| Compound | Symmetry | Functional | Calculated Eg [eV] | experimental value |
|---|---|---|---|---|
| Ag2CdGeS4 | Pna2_1 | HSE06 | 2.04 | band gap = 2.32 eV (UV/vis/NIR diffuse reflectance) |
| SrAg7FeV7F48 | C2/m | r2SCANh | 1.18 | - |